Simulation summary

According to PBE, CrH2 in Fm-3m (no spin) has a formation energy per atom of 0.1 eV per atom. At the r2SCAN level, D024 HfPd3 in P63/mmc shows a formation energy per atom of -0.9 eV per atom. Measurements on HfPd3 (P63/mmc) find a formation enthalpy of -354 kJ/mol, or -0.9172 eV/atom (powder, direct synthesis calorimetry). According to r2SCAN+rVV10, rhombohedral Ni3Bi2Se2 in R-3m has a formation energy per atom of -0.2 eV per atom. At the r2SCAN level, Na5Te3 in I4/m shows a formation energy per atom of -1.0 eV per atom. At the r2SCAN level, cubic Cs2KIrF6 in Fm-3m shows a formation energy per atom of -2.6 eV per atom. According to r2SCAN, tetragonal Ba2CuTeO6 in I4/mmm has a formation energy per atom of -2.0 eV per atom. At the r2SCAN level, TaCoB2 in Pnma shows a formation energy per atom of -0.6 eV per atom. According to r2SCAN, orthorhombic LaCo3Ni2 in Cmmm has a formation energy per atom of -0.1 eV per atom.